r2SCAN run on CaIn2Ir4Ge4 in I-42m finished: computed E_gap = 0.15 eV
HSE06 run on Ta2WCo9(0001) surface in P-3m1, 12.4 Å thin film finished: computed E_gap = 0.00 eV
r2SCAN-L run on ordered Ba0.5Sr0.25Ca0.25S in P2/m finished: computed E_gap = 2.42 eV
HSE06+D3(BJ) run on CuAlSe2 in C2 finished: computed E_gap = 2.03 eV [lab value: CuAlSe2 (chalcopyrite, I-42d): band gap 2.67 eV]
HSE06 run on Ca3Zn4 in Immm, (010) surface, 11.1 Å film finished: computed E_gap = 0.00 eV
GLLB-SC run on InGa5N6 in C2 finished: computed E_gap = 2.30 eV
HSE06 run on KRbCoF6 in F-43m (remark: doubtful: the run may have ended in a false, metastable or unconverged electronic or spin state) finished: computed E_gap = 0.90 eV
HSE06 run on SrZn2Ge2 in P4/nmm, (100) surface, 6.5 Å film finished: computed E_gap = 0.00 eV [lab value: bulk SrZn2Ge2 (I4/mmm): band gap 0 eV (metallic, no gap)]
HSE03 run on Ti2TaSi6(001) surface in C222, 19.6 Å thin film finished: computed E_gap = 0.00 eV
HSE06+D3(BJ) run on NbVS5 in P21/m finished: computed E_gap = 0.00 eV
HSE06+D3 run on As2O3 in C2, 2D sheet, 2 layers thick finished: computed E_gap = 5.00 eV [lab value: bulk As2O3 (phase not stated): band gap 4.0 eV (approximate value)]
r2SCAN+rVV10 run on ScW5 in C2/m finished: computed E_gap = 0.00 eV
HSE06 run on IrIn3(110) surface in Pnma, 8.3 Å thin film finished: computed E_gap = 0.00 eV [lab value: bulk IrIn3 (P42/mnm): band gap 0 eV (metallic, no gap)]
HSE12+SOC run on LaYO2, slab cut parallel to the (11-20) plane, film thickness ~13 Å, plane indexed on the ordered lattice, Lu replacing the outermost La atoms finished: computed E_gap = 0.00 eV
HSE06 run on SrIr2Si2, slab cut parallel to the (100) plane, thickness t ≈ 8 Å (ordered-cell indices) finished: computed E_gap = 0.00 eV
PBEsol run on Sc3Zn2Ga in P-3m1 finished: computed E_gap = 0.00 eV
HSEsol run on ScInS2 in P63/mmc, (11-20) surface, 5.5 Å film finished: computed E_gap = 1.86 eV
PBEsol run on Sr4Ag2Cu2Bi3As in Imm2 finished: computed E_gap = 0.00 eV
HSE06 run on MgAuIn(110) surface in F-43m, 11.4 Å thin film finished: computed E_gap = 0.00 eV
HSE06 run on In2Te(0001) surface in P-3m1, 16.6 Å thin film finished: computed E_gap = 0.00 eV
HSE06 run on Cu2GeSSe2 in Imm2 finished: computed E_gap = 0.00 eV
PBEsol run on MnAu5Cu6(001) surface in Immm, 17.8 Å thin film finished: computed E_gap = 0.00 eV
HSE06 run on 2H-Au finished: computed E_gap = 0.00 eV [lab value: Au (Fm-3m): band gap 0 eV (a metal, no gap)]
PBEsol run on TaPt2Se5Te in Cm finished: computed E_gap = 0.00 eV